GGA-PBE gives ordered Sn0.2Ge0.1Si0.7 (Cm) a unit-cell edge length a of 20.96 Å, a cell parameter along the b axis of 4.043 Å, a c of 5.737 Å and a lattice angle β of the conventional cell of 105.8 deg. PBE+D3(BJ) gives MoReSn2S8 (P3m1) a unit-cell edge length a of 3.392 Å and a c of 23.59 Å. r²SCAN gives Ag substituting for In in InAu2Bi (P-6m2) (12.5% Ag) a unit-cell edge length a of 4.429 Å, a c of 5.640 Å, a ⟨dNN⟩ (dopant site, 6-fold coordination) of 2.918 Å and an atomic volume change ΔΩ/Ω0 of -0.688 %. GGA-PBEsol gives a Ga substitutional on Al in AlCu (R-3m) (1 in 16) a unit-cell edge length a of 2.744 Å, a c of 12.16 Å, a ⟨dNN⟩ (dopant site, 12-fold coordination) of 2.664 Å and an atomic volume change ΔΩ/Ω0 of 0.113 %. r²SCAN predicts that FeB-type HfSi (Pnma) has a unit-cell edge length a of 6.866 Å, a cell parameter along the b axis of 3.773 Å and a c of 5.226 Å. Experimentally, it has a = 6.889, b = 3.772, c = 5.223 Å (diffraction, on the paper's own axes). r2SCAN+D3(BJ) gives TaMoSSe3 (P3m1) a unit-cell edge length a of 3.346 Å and a c of 12.77 Å. GGA-PBE predicts that cubic aluminum phosphide has a unit-cell edge length a of 5.513 Å. In the lab, it shows a = 5.451 Å (cubic). r²SCAN predicts that SrCuSb (P63/mmc) has a unit-cell edge length a of 4.513 Å and a c of 8.898 Å. As measured, it has a = 4.52, c = 8.81 Å (single crystal, single-crystal X-ray photographs). PBE+D3(BJ) predicts that a Ge substitutional on Ga (site 1 of 4) in ordered GaTe0.25Se0.5S0.25 (P3m1) (1 in 16) has a unit-cell edge length a of 3.833 Å, a c of 15.88 Å, a ⟨dNN⟩ (dopant site, 4-fold coordination) of 2.551 Å and an atomic volume change ΔΩ/Ω0 of 0.634 %. r²SCAN gives Ge3Si (P-6m2) a unit-cell edge length a of 3.958 Å and a c of 12.98 Å. PBE+D3(BJ) gives a Sc substitutional on Ti in TiMoS4 (P-6m2) (1 in 4) a unit-cell edge length a of 3.252 Å, a c of 11.69 Å, a ⟨dNN⟩ (dopant site, 6-fold coordination) of 2.488 Å and an atomic volume change ΔΩ/Ω0 of 0.658 %. r²SCAN gives a N substitutional on S (next to 1 Mo and 2 Re) in MoReS2Te2 (Imm2) (25% N) a unit-cell edge length a of 6.999 Å, a cell parameter along the b axis of 7.281 Å, a c of 10.27 Å, a ⟨dNN⟩ (dopant site, 3-fold coordination) of 1.997 Å and an atomic volume change ΔΩ/Ω0 of -1.677 %.